DFT results

With optB88-vdW, we obtain for TaZr2HfS8 (space group P2/m, #10) (on the lattice of HfZr2TaSe8) a near-Fermi-level density of states (DOS, window half-width ≈ 0.4 eV) of 0.304 states/eV per atom.
With DFT-PBEsol, we obtain for a sheet of Hf3S2Se2Te2 (+1% biaxial strain in its plane) (remark: doubtful) a near-Fermi-level density of states (DOS, window half-width ≈ 0.2 eV) of 0.137 states/eV per atom.
Calculations on ordered Zr0.75Hf0.25O2 (space group Amm2, #38) (+0.75% biaxial strain in the (001) plane) with DFT-PBEsol yield an elastic strain energy of 2.161 meV/atom and an average in-plane stress (tensile positive) of 4.401 GPa.
In experiments on RbI (Fm-3m), the volume is 49.47 Å³/atom (diffraction). With MACE-MPA-0 (machine-learned potential), we obtain for B2 RbI a volume of 45 Å^3/atom.
Calculations on GeSi5 (space group P3m1, #156) (at 3 GPa) with GFN1-xTB (tight binding) (remark: without LO-TO splitting) yield a highest optical phonon frequency at Γ of 473 cm^-1.
In the lab, ZrGeO4 (I41/a) shows a volume of 10.41 Å³/atom (diffraction). Calculations on ZrGeO4 (space group P2/c, #13) with DFT-PBEsol yield a volume of 12 Å^3/atom.
With DFT-PBEsol, we obtain for Zn5MgO6 (space group Cm, #8) a CBM effective mass of 0.19 m_e.
With MACE-MPA-0 (machine-learned potential), we obtain for In3PdAg2Au9 (space group P3m1, #156) (remark: without LO-TO splitting) a highest optical phonon frequency at Γ of 156 cm^-1.
Measurements on InBr3 (C2/m) find a volume of 30.33 Å³/atom (diffraction). With DFT-r2SCAN, we obtain for InBr3 (space group P6_3/m, #176) a volume of 36 Å^3/atom.
Calculations on Zn2GaSi (space group Fm-3m) (at 8 GPa) with DFT (LDA) yield a computed energy band gap of 0.0 eV.
With SCAN, we obtain for a sheet of ordered InSbS1.5Te1.5 (remark: doubtful) a CBM depth below vacuum of 4.8 eV.
Calculations on ordered Ga1.5Al0.5NP (space group Cmm2, #35) with revPBE+D3(BJ) yield a computed energy band gap of 0.0 eV.
As measured, SiPt (Pnma) has a volume of 14.79 Å³/atom (diffraction). With WC, we obtain for SiPt (space group I-4m2, #119) a volume of 16 Å^3/atom.
With MACE-MPA-0 (machine-learned potential), we obtain for IrTaBa2O6 (space group P4/mmm, #123) an elastic constant C44 of 71.95 GPa, a ν_H of 0.303, a polycrystalline longitudinal elastic wave velocity v_l of 5.399 km/s, a polycrystalline shear wave velocity of 2.872 km/s and a Debye temperature from elastic constants of 395.8 K.
Calculations on ordered Mg0.2Zn0.8S (space group R3m, #160) (+1.5% biaxial strain in the (0001) plane) with PBE+D3 yield a computed minimum direct band gap of 2.467 eV.
With GFN1-xTB (tight binding), we obtain for B1 SiC (+3.6% uniaxial strain along [111]) an elastic strain energy of 19.34 meV/atom and a σ_uniaxial (tensile > 0) of 18.35 GPa.